MnAlGe (Pmmn), spins 90° spiral | DFT-HSE06 | average DOS within approximately ±0.4 eV of the Fermi level: 0.366 states/eV per atom | largest single-site spin moment (m_max): 3.271 μ_B; vs observed: MnAlGe (P4/nmm): ordered moment = 1.4 μB (powder, for Mn, neutron diffraction)
RbCrTeO6 (#149) | DFT-PBEsol | enthalpy of formation: -1.54 eV per atom
FeNi5As (P4/mmm), at 7.5 GPa | v2-sregTM | net magnetization: 0.69 Bohr magnetons per atom
Mg2Cd2ZnS5 (#160) | DFT-PBEsol | atomic volume: 18.0 Å3/atom
Li2CuSbS4 (#7), biaxial ε∥ = -1%, (001) plane | DFT-r2SCAN | optical transition energy (median): 5.215 eV | E(ε) − E(0): 1.023 meV/atom | average in-plane normal stress (+ tensile, − compressive): -1.245 GPa
MnAl (#221), uniaxially strained by +0.75% along [111] | WC | average DOS within approximately ±0.2 eV of the Fermi level: 1.032 states/eV per atom | avg. Fermi velocity vF: 2.644 10⁵ m/s | spin polarization P close to the Fermi level: -82.05 % | largest single-site spin moment (m_max): 1.828 μ_B | E(ε) − E(0): 0.566 meV/atom | σ (uniaxial, tension positive): 1.959 GPa; vs observed: unstrained MnAl (τ, P4/mmm): ordered moment = 1.94 μB (for Mn)
Sc2Ru3Co (R-3m), +2% uniaxial strain along [0001] | DFT-PBEsol | E(ε) − E(0): 4.353 meV/atom | σ (uniaxial, tension positive): 4.635 GPa
Ba3BiAs4 (Immm), +0.75% uniaxial strain along [001] | HISS | calculated band gap Eg: 0.00 eV
C9H11ClN2O (#2) | optB88-vdW (remark: doubtful) | electron band mass: 5.08 mₑ
La4FeCuCo2Ge8 (#8), at 5 GPa | HSEsol+SOC | average DOS within approximately ±0.4 eV of the Fermi level: 0.310 states/eV per atom
Ta8Te3 (#166) | vdW-DF-cx | average DOS within approximately ±0.4 eV of the Fermi level: 0.984 states/eV per atom
Zr6Zn7 (R-3m) | DFT-PBEsol | bulk modulus: 113 GPa